Computed values

Crystal  Symmetry  System  Functional  Remark  Result  expt.
Pb2Bi2O5  P21/c  -  MACE-MPA-0 (machine-learned potential)  without LO-TO splitting  highest zone-center phonon frequency 524 cm⁻¹  -
wurtzite zinc(II) selenide  P6_3mc  (10-10)-plane biaxial strain: -2.4%  GGA-PBE  -  energy relative to the unstrained cell 9.505 meV/atom; mean in-plane stress, positive in tension -2.639 GPa  -
ordered Sn0.5Si0.5O2  P2  ε_biax = +2.4% in the (010) plane, all other strains zero  rigid-ion Morse (force field)  -  energy relative to the unstrained cell 5.013 meV/atom; mean in-plane stress, positive in tension 1.948 GPa  -
AlGaNSb  Pc  -  GGA-PBE  -  shortest distance from N to its first shell of neighbours 1.904 Å; longest distance from N to its first shell of neighbours 2.172 Å  -
Al4SeS3  P-3m1  P-3m1 order with 17% unlike pairs  PET-OMat-S+D3(BJ) (machine-learned potential)  -  highest zone-centre vibration of the computed cell 484.6 cm⁻¹; energy relative to the P3m1 order 0.199 meV/atom  -
RhPtTi2  P4/mmm  -  GGA-PBEsol  -  density of states within about 0.2 eV of the Fermi level 1.183 states/eV per atom; mean Fermi velocity 3.469 10⁵ m/s; Drude plasma energy (mean over directions) 5.716 eV; Drude plasma energy (in the basal plane) 5.810 eV; Drude plasma energy (along c) 5.523 eV; resistivity times mean free path, ρλ (mean over directions) 6.290 10⁻¹⁶ Ω m²  -
Ni3Sn3Sb  Cm  (100)-plane biaxial strain: +1%  GGA-PBE  -  lattice constant a 12.20 Å; lattice constant b 4.133 Å; lattice constant c 5.376 Å; density 8.323 g/cm³; mean distance to the nearest neighbour 2.626 Å; shortest distance from Sn to its first shell of neighbours 2.560 Å  -
CaMnSnO4  Imma  +1% axial strain in the [100] direction  LDA  -  net magnetic moment 0.7 μB per atom  -
EuCd2PSb  P3m1  -  GGA-PBEsol  -  largest spin moment on one atom 6.582 μB  -
indium(III) nitride  P6_3/mmc  -  GFN1-xTB (tight binding)  -  volume 15 Å³ per atom  InN (P63mc): volume = 15.39 Å³/atom (diffraction)
ZrV6N7  R-3  -  GGA-PBEsol  -  formation energy -1.2 eV per atom  -
SnGe3O8  Cmmm  -3% uniaxial strain along [001]  GGA-PBE  doubtful  static dielectric constant 18  -
cubic RbCdF3  Pm-3m  -  LDA  without LO-TO splitting  highest zone-center phonon frequency 463 cm⁻¹  -
Hf3Bi2S3  P-62m  -  GGA-PBE  -  density 8.942 g/cm³; mean distance to the nearest neighbour 2.649 Å; lattice constant a 7.339 Å; lattice constant c 4.179 Å; mean distance from the Bi site to its 6 nearest neighbours 3.091 Å  -
ordered In0.5GaAl0.5O3  R3  (0001)-plane biaxial strain: -0.5%  GGA-PBE  -  volume 10 Å³ per atom  -
Mg2Hg4S3Te3  P3m1  -  PET-MAD-S 1.6 (machine-learned potential)  -  elastic constant C44 11.89 GPa  -